* rhombohedral ordered Sc₀.₅In₀.₅N (space group R3̄m), biaxial ε_∥ = -2.4%, (0001) plane: PBEsol avg. in-plane stress (+ = tension) -11.59 GPa
* rhombohedral NaSbSeTe (space group R3m): GW (G₀W₀@PBE) computed VBM–CBM gap 1.33 eV
* tetragonal GaYN₂ (space group P4/mmm), with the lattice vectors of YInN₂: LDA (VWN) avg. Fermi velocity v_F 3.300 10⁵ m/s
* orthorhombic Ni₃Nb (space group Pmmn), biaxial ε_∥ = -1.2%, (010) plane: LDA (VWN) density of electronic states g(E) within roughly 0.2 eV on either side of the Fermi level 0.657 states/eV per atom
* cubic SnCoNi₂ (space group F4̄3m): revPBE (remark: not the ground state) atomic volume 13.4 A^3/atom
* hexagonal Al₂CuAg (space group P6̄m2): EAM (force field) (remark: doubtful: it relaxed to a cell whose proportions differ from the given one's by over 8%; without LO-TO splitting) highest phonon wavenumber at q = 0 (without LO–TO splitting) 275 cm-1
* InGaSe2, sheet: HSE06 CBM depth below vacuum 4.11 eV
* trigonal Bi₂Lu₂AsCl (space group P3m1): r2SCAN+rVV10 computed VBM–CBM gap 0.00 eV
* chalcopyrite ZGP (space group I4̄2d), biaxial ε_∥ = -3%, (001) plane: PBE atomic volume 19.9 A^3/atom [experimental value: unstrained ZnGeP2 (I-42d): volume 20.05 Å³/atom (diffraction)]
* cubic AlCu₂Mo (space group F4̄3m), with the lattice vectors of NiCu₂Al: LAK (remark: doubtful) maximum spin magnetic moment on a single atom 1.866 μ_B
* orthorhombic AIS (space group Fdd2): r2SCAN lattice parameter along the a axis 8.332 angstrom, lattice constant b 8.333 angstrom, lattice parameter c 11.33 angstrom, crystallographic density D_x 4.842 g/cm^3, mean nearest-neighbour (NN) spacing 2.500 angstrom [experimental value: AgInS2 (chalcopyrite, I-42d): density 5 g/cm³ (X-ray)]
* monoclinic Al₂Ga₂N₃Sb (space group Pm): r2SCAN density of electronic states g(E) within roughly 0.2 eV on either side of the Fermi level 0.088 states/eV per atom